We ran MACE-MPA-0 (machine-learned potential) on KMg4PAs2 in P4/mmm (remark: without LO-TO splitting) and found that its maximum zone-center phonon frequency (no LO-TO splitting) is 286 cm^-1.

When β-NOTa in P2$_1$/c (at a pressure of 15 GPa) is calculated with SevenNet-0 (machine-learned potential), the volume is 10.4 Å^3/atom. Measurements on NOTa (P21/c) at ambient pressure find a volume of 10.76 Å³/atom (diffraction).